Computed values

Formula  Space group  System  Method  Result  observed
Y8Rh3Si9  #6  -  r2SCAN meta-GGA  largest atomic moment 0.08 μB; magnetisation 0.02 T; size of the spin polarisation at Fermi level 0.0 %; lead of parallel spins over the best other order 4 meV per magnetic atom  -
MgNiMn3O8  #8  -  DFT (PBE)  volume 10.2 Å³/atom  -
Sm3Ni5Zn  #164  -  DFT (PBE)  formation energy -0.33 eV/atom  -
normal spinel dilithium tetrachlorozincate  -  -  r2SCAN+rVV10  volume 19.2 Å³/atom  volume = 19.77 Å³/atom (diffraction)
Ba2PtPb  Cmcm  -  DFT (PBE)  magnetic moment 0.00 μB/atom  -
Cu2PtCl4F2  #12  -  r2SCAN+rVV10  formation energy -1.01 eV/atom  -
K3TaS4  #217  -  r2SCAN+rVV10  magnetic moment 0.00 μB/atom  -
LaMgSi2  I41/amd  -  r2SCAN meta-GGA  formation energy -0.63 eV/atom  -
K8Sb  #139  -  r2SCAN meta-GGA  volume 57.8 Å³/atom  -
Be2CrF6  #2  -  r2SCAN+U  largest atomic moment 2.92 μB; magnetisation 0.00 T; lead of parallel spins over the best other order -178 meV per magnetic atom  -
LiGaI3  P21/m  -  r2SCAN meta-GGA  density 4.30 g/cm³; energy above competing phases -19 meV/atom; cohesive energy 2.54 eV/atom  -
Y5Ir6Ga6  Im-3m  no spin  r2SCAN meta-GGA  density 10.47 g/cm³; cohesive energy 5.46 eV/atom; states at Fermi level 0.73 per eV per atom  -